DFT results

With DFT (PBEsol), we obtain for tetragonal NiCoAl₂ in P4/mmm (on the lattice of RuCoAl2) (remark: without LO-TO splitting) a highest optical phonon frequency at Γ of 356 1/cm. Calculations on orthorhombic ordered Sn₀.₅Si₀.₅O₂ in Cmmm (on the lattice of TiSiO4) with DFT (PBEsol) (remark: without LO-TO splitting) yield a highest optical phonon frequency at Γ of 934 1/cm. With DFT (PBE), we obtain for trigonal Al₂NP in P3m1 (-2.4% uniaxial strain along [1-100]) (remark: doubtful: the k-mesh, or the interpolation on it, may be too coarse; without LO-TO splitting) a highest optical phonon frequency at Γ of 632 1/cm. Calculations on monoclinic Ga₂Al₂GeO₈ in C2/m with MACE-MPA-0+D3(BJ) (machine-learned potential) (remark: without LO-TO splitting) yield a highest optical phonon frequency at Γ of 784 1/cm. Calculations on rhombohedral InGaPAs in R3m (+1.5% biaxial strain in the (0001) plane) with GFN1-xTB (tight binding) (remark: without LO-TO splitting) yield a highest optical phonon frequency at Γ of 315 1/cm. With PET-OMat-S (machine-learned potential), we obtain for rock-salt LaS (remark: without LO-TO splitting) a highest optical phonon frequency at Γ of 251 1/cm. Calculations on LuYAl2O6 in R32 with SevenNet-l3i5 (machine-learned potential) (remark: without LO-TO splitting) yield a highest optical phonon frequency at Γ of 735 1/cm. Calculations on Cd2SSe in P3m1 (+1.5% uniaxial strain along [0001]) with MACE-MPA-0+D3(BJ) (machine-learned potential) (remark: without LO-TO splitting) yield a highest optical phonon frequency at Γ of 252 1/cm. With DFT (PBE), we obtain for hexagonal AlInO₃ in P6₃/mmc (remark: without LO-TO splitting) a highest optical phonon frequency at Γ of 738 1/cm. Calculations on hexagonal diamond Si (-1% uniaxial strain along [1-100]) with DFT-LDA (remark: without LO-TO splitting) yield a highest optical phonon frequency at Γ of 518 1/cm. Experiment gives unstrained Si (4-layer polytype, P63/mmc) a highest zone-centre phonon of 516 cm⁻¹ (powder, Raman at room temperature). With DFT (PBE), we obtain for monoclinic LuGa₃O₆ in Cm (remark: without LO-TO splitting) a highest optical phonon frequency at Γ of 752 1/cm. With SevenNet-l3i5 (machine-learned potential), we obtain for tetragonal NaEuTl₂ in P4/mmm (remark: without LO-TO splitting) a highest optical phonon frequency at Γ of 120 1/cm. With revPBE, we obtain for a sheet of InGaSe2 (+2% uniaxial strain along a shortest lattice vector) (remark: without LO-TO splitting) a highest optical phonon frequency at Γ of 251 1/cm. Calculations on trigonal GaAl₂ in P3̄m1 with DFT (PBEsol) (remark: without LO-TO splitting) yield a highest optical phonon frequency at Γ of 270 1/cm. With DFT (PBEsol), we obtain for MgCdTe2 in I-42d (remark: without LO-TO splitting) a highest optical phonon frequency at Γ of 256 1/cm. With DFT (PBEsol), we obtain for tetragonal Zn₃S₂Se in I4̄m2 (-0.5% biaxial strain in the (001) plane) (remark: without LO-TO splitting) a highest optical phonon frequency at Γ of 324 1/cm. Calculations on rock-salt LuBi in Fm3̄m (+1.6% uniaxial strain along [111], other dimensions held) with WC (remark: without LO-TO splitting) yield a highest optical phonon frequency at Γ of 119 1/cm. Calculations on monoclinic PtPd₂NiSi₄ in Pm with SevenNet-0 (machine-learned potential) (remark: without LO-TO splitting) yield a highest optical phonon frequency at Γ of 341 1/cm. With PET-OMat-S (machine-learned potential), we obtain for trigonal Hg₃S₂Te in P3m1 (remark: without LO-TO splitting) a highest optical phonon frequency at Γ of 253 1/cm. With r2SCAN+rVV10, we obtain for trigonal ordered Hf₀.₆Zr₀.₄Se₂ in P3̄m1 (remark: without LO-TO splitting) a highest optical phonon frequency at Γ of 268 1/cm. Calculations on orthorhombic Nb₈C₃N₅ in Pmmm with PET-MAD-S 1.6 (machine-learned potential) (remark: without LO-TO splitting) yield a highest optical phonon frequency at Γ of 642 1/cm. With SevenNet-0 (machine-learned potential), we obtain for Zn2GaAl3O8 in R-3m (remark: without LO-TO splitting) a highest optical phonon frequency at Γ of 710 1/cm. With SevenNet-l3i5 (machine-learned potential), we obtain for tetragonal SrPbZr₂O₆ in I4̄2m (remark: without LO-TO splitting) a highest optical phonon frequency at Γ of 768 1/cm. With PET-OMat-S (machine-learned potential), we obtain for monoclinic IrCo₄Ni₂ in Cm (remark: without LO-TO splitting) a highest optical phonon frequency at Γ of 257 1/cm. With DFT (PBEsol), we obtain for wurtzite InP (+2% biaxial strain in the (0001) plane) (remark: without LO-TO splitting) a highest optical phonon frequency at Γ of 322 1/cm. In the lab, unstrained InP (zinc blende (B3), F-43m) shows a highest zone-centre phonon of 306.9 cm⁻¹ (confocal micro-Raman). With DFT (r2SCAN), we obtain for orthorhombic RuB₂ (+2% uniaxial strain along [001], other dimensions held) (remark: without LO-TO splitting) a highest optical phonon frequency at Γ of 832 1/cm. Calculations on tetragonal AsPS₄ in I4̄ with PET-OMAD-S (machine-learned potential) (remark: without LO-TO splitting) yield a highest optical phonon frequency at Γ of 506 1/cm. Calculations on orthorhombic ordered Zr₀.₂₅Ti₀.₇₅O₂ in Cmmm with rigid-ion Morse (force field) (remark: without LO-TO splitting) yield a highest optical phonon frequency at Γ of 918 1/cm. With DFT (PBEsol), we obtain for tetragonal TlGaTe₂ in I4/mcm (-4.5% uniaxial strain along [001]) (remark: without LO-TO splitting) a highest optical phonon frequency at Γ of 227 1/cm. Calculations on orthorhombic GeSnO₃ in Amm2 with DFT (PBEsol) (remark: without LO-TO splitting) yield a highest optical phonon frequency at Γ of 707 1/cm. Calculations on rhombohedral K₄BeP₂ in R3̄m with DFT (PBEsol) (remark: without LO-TO splitting) yield a highest optical phonon frequency at Γ of 859 1/cm. Calculations on rhombohedral ordered AlP₀.₅As₀.₅ in R3m with GFN1-xTB (tight binding) (remark: without LO-TO splitting) yield a highest optical phonon frequency at Γ of 393 1/cm.